Within HSE06 hybrid DFT, a sheet of GaN is found to have a theoretical min. direct gap of 3.784 eV. Within HSE06 hybrid DFT, cinnabar mercuric telluride (P = 3 GPa) is found to have a theoretical min. direct gap of 1.059 eV. In experiments on HgTe (F-43m) at ambient pressure, the band gap is 0.0 eV (300 K). Within SCAN, orthorhombic sodium nitrite [Imm2] is found to have a theoretical min. direct gap of 3.026 eV. In the lab, it shows an optical gap of 3.14 eV (293 K). rhombohedral MoSTe [R3m] ((0001)-plane biaxial strain: -1.6%) was studied in r2SCAN meta-GGA, where its theoretical min. direct gap equals 1.447 eV. Within HSE06 hybrid DFT, tetragonal ordered GaP0.75As0.25 [P-4m2] (using the In4P3As cell parameters) is found to have a theoretical min. direct gap of 0.178 eV. Within HSE06@PBE, β-silicon nitride (strained +1.5% in shear between [11-20] and [1-100]) is found to have a theoretical min. direct gap of 5.957 eV. As measured, unstrained Si3N4 (cubic spinel, Fd-3m) has a band gap of 4.8 eV (powder, soft X-ray absorption and emission spectroscopy). Within HSEsol, trigonal titania [P3_121] is found to have a theoretical min. direct gap of 4.977 eV. Experiment gives TiO2 (anatase, I41/amd) a smallest direct gap of 3.5 eV. Within r2SCAN meta-GGA, cubic BaZrO3 [Pm-3m] is found to have a theoretical min. direct gap of 3.947 eV. As measured, it has a smallest direct gap of 4.86 eV (cubic perovskite, UV-visible transmittance). Within r2SCAN meta-GGA, Ga6Al2TeSe7 [P3m1] is found to have a theoretical min. direct gap of 1.086 eV. trigonal Cd3S2Te [P3m1] was studied in r2SCAN meta-GGA, where its theoretical min. direct gap equals 0.297 eV. fluorite-type silicon dioxide was studied in DFT (PBEsol), where its theoretical min. direct gap equals 1.951 eV. Experiment gives SiO2 (P42/mnm) an optical gap of 8.75 eV (single crystal, 290 K, optical absorption threshold). Within HSE06@PBE, tetragonal sodium carbide [I4_1/acd] ((001)-plane biaxial strain: +2.25%) is found to have a theoretical min. direct gap of 4.810 eV.